DFT results

Calculations on RbAlTiO4 (rubidium aluminum titanium oxide) (space group I-4) with r²SCAN yield an enthalpy of formation of -3.0 eV atom⁻¹.
With r²SCAN, we obtain for KAuTe (potassium gold telluride) (space group R32) an enthalpy of formation of -0.7 eV atom⁻¹.
With r²SCAN, we obtain for LiBa5Nb4O15 (space group R-3m) an enthalpy of formation of -3.1 eV atom⁻¹.
With r²SCAN, we obtain for lanthanum triiodide (space group Cmcm) an enthalpy of formation of -1.8 eV atom⁻¹. When it is measured, the formation enthalpy is -657.3 kJ/mol (298 K).
Calculations on YAuAs2 (yttrium gold arsenide) (space group P4/nmm) (spin-paired calculation) with r²SCAN yield an enthalpy of formation of -0.8 eV atom⁻¹.
With r²SCAN+rVV10, we obtain for AgCu3S5 (silver copper sulfide) (space group R3m) an enthalpy of formation of -0.2 eV atom⁻¹.
With r²SCAN, we obtain for BaCuCrS3 (barium copper chromium sulfide) (space group Cmcm) an enthalpy of formation of -1.3 eV atom⁻¹.
With r²SCAN+rVV10, we obtain for LaGdO2Br2 (space group P4mm) an enthalpy of formation of -3.3 eV atom⁻¹.
Calculations on Mg5Ir2Pt (space group I4/mcm) with r²SCAN yield an enthalpy of formation of -0.4 eV atom⁻¹.
With r²SCAN+D3, we obtain for BiSbS3 (space group Pnma) an enthalpy of formation of -0.4 eV atom⁻¹.
Calculations on CaNi4Si2 (calcium nickel silicide) (space group P42/mnm) with r²SCAN yield an enthalpy of formation of -0.5 eV atom⁻¹.
With r²SCAN, we obtain for ReAlSi (rhenium aluminum silicide) (space group I4mm) an enthalpy of formation of -0.5 eV atom⁻¹.
With PBE, we obtain for cesium tetrachlorocadmate (space group Fd-3m) an enthalpy of formation of -1.6 eV atom⁻¹. In experiments on Cs2CdCl4 (I4/mmm), the formation enthalpy is -1326 kJ/mol, or -1.963 eV/atom (powder, 298.1 K, solution calorimetry).
With r²SCAN, we obtain for NaTc2As2 (sodium technetium arsenide) (space group I4/mmm) an enthalpy of formation of -0.3 eV atom⁻¹.
Calculations on NaMgMn2O4 (sodium magnesium manganese oxide) (space group P-1) with r²SCAN+U yield an enthalpy of formation of -2.2 eV atom⁻¹.
With r²SCAN+rVV10, we obtain for NaCuSnS3 (sodium copper tin sulfide) (space group Cmcm) an enthalpy of formation of -0.6 eV atom⁻¹.
With PBE, we obtain for nickel diphosphide (space group P21/c) an enthalpy of formation of -0.4 eV atom⁻¹. In experiments on NiP2 (C2/c), the formation enthalpy is -40 kcal/mol (298 K).
Calculations on CeCoSi3 (cerium cobalt silicide) (space group I4mm) with r²SCAN yield an enthalpy of formation of -0.6 eV atom⁻¹.
With r²SCAN+rVV10, we obtain for Fr2PdBr2Cl2 (space group Pmm2) an enthalpy of formation of -1.5 eV atom⁻¹.
Calculations on Co10Ge3O16 (space group R-3m) with r²SCAN+U+rVV10 yield an enthalpy of formation of -1.5 eV atom⁻¹.
Calculations on NaGdTe2 (sodium gadolinium telluride) (space group R-3m) with r²SCAN yield an enthalpy of formation of -1.6 eV atom⁻¹.
With PBE, we obtain for BaSr2Bi2 intermetallic (space group P-3m1) an enthalpy of formation of -0.9 eV atom⁻¹.
With r²SCAN, we obtain for Mg3Cd4Pb5 (space group P4/mmm) an enthalpy of formation of 0.0 eV atom⁻¹.
With r²SCAN, we obtain for K2CuAuF6 (space group I4/mmm) an enthalpy of formation of -2.1 eV atom⁻¹.